RhMnAsO (P4/nmm), V_Rh×, 32 atoms/cell by GGA-PBEsol => density of states within about 0.4 eV of the Fermi energy 0.397 states/eV per atom, net spin magnetic moment per cell 0.006 μ_B, largest single-site spin moment (m_max) 3.665 μ_B
Cu₄PdSb (F4̄3m), Co_Cu, 1 out of 16 by HSE (remark: doubtful: the cell isn't fully relaxed) => ΔE_sub 0.09 eV
Ga₃FeNb₂ (P6₃/mmc) by GGA-PBEsol => incompressibility 177 GPa
NiTiSc (Pnma), Zr_Sc, 1 out of 8 by GGA-PBEsol => ΔE_sub 0.14 eV
matlockite-type yttrium oxide chloride, (100) face, 7.7 Å thin film by LDA => valence band maximum below the vacuum level 6.93 eV
NbRh3In2 (P4/mmm) by r²SCAN+rVV10 => theoretical bandgap energy 0.00 eV
TiRuO3 (P21/m), Cd substituting for Ti, 1 in 8 by r²SCAN+D3(BJ) => net spin magnetic moment per cell 2 μ_B, largest single-site spin moment (m_max) 0.907 μ_B
Co2PtNi (P4/mmm), neutral Co-on-Ni antisite, 32-atom cell by HSE => net spin magnetic moment per cell 43.21 μ_B, largest single-site spin moment (m_max) 2.218 μ_B
Sc₅P₄O (I4), La_Sc (13-fold site), 1 out of 15 by HSE (remark: doubtful: it includes the strain energy of another functional's geometry) => ΔE_sub 0.65 eV
modified spinel zinc orthosilicate by r²SCAN => cell length a 5.748 Å, unit-cell parameter b 11.51 Å, cell parameter along the c axis 8.397 Å [experiment: a = 5.74, b = 11.507, c = 8.396 Å (diffraction, on the paper's own axes)]
ZnBeS₂ (Pna2₁), (100) face, 6.2 Å thin film by r²SCAN => valence band maximum below the vacuum level 6.52 eV
perovskite zinc metagermanate (Pnma), In_Zn, 1 out of 8 by vdW-DF (remark: doubtful: it includes the strain energy of another functional's geometry) => ΔE_sub 0.75 eV
Sc2Ge2Se5 (Cm), (010) surface, 10.9 Å film by HISS => E_vac − E_CBM 3.21 eV
Ba₃V₂O₈ (barium orthovanadate) (R3̄m), Ge_V, 1 out of 8 by vdW-DF-cx (remark: doubtful: it includes the strain energy of another functional's geometry) => ΔE_sub 6.21 eV
ε-FeSi-type nickel monosilicide, In_Si, 1 out of 16 by HSE (remark: doubtful: the average over energy may be far from the value at the Fermi level itself, and can even change the other way) => density of states within about 0.4 eV of the Fermi energy 0.238 states/eV per atom
NiCoFeMn (P3m1), (112̄0) face, 6.1 Å thin film by GGA-PBEsol (remark: doubtful: the cells may differ in a second way, such as a distortion that only some of them made, so their differences needn't come from the stated change) => mean NN distance 2.344 Å, geometric slab thickness excluding atomic radii 5.754 Å
Cu2Sb2Se5 (C2/m), sheet, 1 layer by vdW-DF2 => cleavage energy 0.27 J m⁻²
In₂Po₅ (C2/m), nanosheet, 1 ML by r²SCAN+D3(BJ) => valence band maximum below the vacuum level 4.78 eV
ZnRh₂Ge (Fm3̄m), (110) face, 6.3 Å thin film by r²SCAN+D3(BJ)-ATM => WF 4.77 eV
Sc3In2AlN6 (P-3m1), neutral Al-on-In antisite, 36-atom cell by HSE => theoretical widest gap in the density of states around EF 2.636 eV, theoretical HOMO-LUMO gap 2.636 eV
ZrTiGe2O8 (Cm), neutral O vacancy (site 2 of 8), 36-atom cell, from the pure elements by r²SCAN => E_f 3.24 eV
Al₄PtIr₃ (P4/mmm), (110) face, 8.2 Å thin film by MS-PBEl (remark: doubtful: it includes the strain energy of another functional's geometry) => surface energy σ 2.26 J m⁻²
Pt₂CoRh (R3̄m), (112̄0) face, 9.4 Å thin film by HSE (remark: doubtful: the cells may be in different spin or electronic states, so their differences needn't come from the stated change) => density of states within about 0.2 eV of the Fermi energy 0.386 states/eV per atom, spin polarization near EF -47.26 %
alpha-cristobalite germanium(IV) oxide (P4₁2₁2) by GGA-PBEsol => average volume per atom 14.9 Å3/atom [experiment: GeO2 (P42/mnm): volume = 9.26 Å³/atom (diffraction)]
InNiLi₂ (F4̄3m), (110) face, 6.5 Å thin film by GGA-PBEsol => surface energy σ 1.03 J m⁻²
Cu2GeS3 (Fdd2), P substituting for S (site 1 of 3), 1 in 12 by GGA-PBEsol => ΔE_sub 1.01 eV
VNi2Al (Fm-3m) by HSE => density of states within about 0.4 eV of the Fermi energy 0.512 states/eV per atom
VTa₂TiSi₈ (C2), Hᵢ×, 36-site supercell, all Δμ = 0 relative to the elemental phases by r²SCAN+rVV10 (remark: doubtful: it includes the strain energy of another functional's geometry) => E_f 1.39 eV
orthorhombic beryllium silicon nitride (Pna2₁), Nb_Si, 1 out of 8 by optB88-vdW => net spin magnetic moment per cell 1 μ_B, largest single-site spin moment (m_max) 0.738 μ_B
SrAlGaS4 (I222) by GGA-PBEsol => CBM effective mass 0.43 m_e
Al₄Cu (R3̄m), (101̄1) face, 12.1 Å thin film by r²SCAN => density of states within about 0.2 eV of the Fermi energy 0.323 states/eV per atom
TiPd4 (I4/m), (001) surface, 5.8 Å film by PET-OMAD-S (machine-learned potential) => surface energy σ 1.86 J m⁻²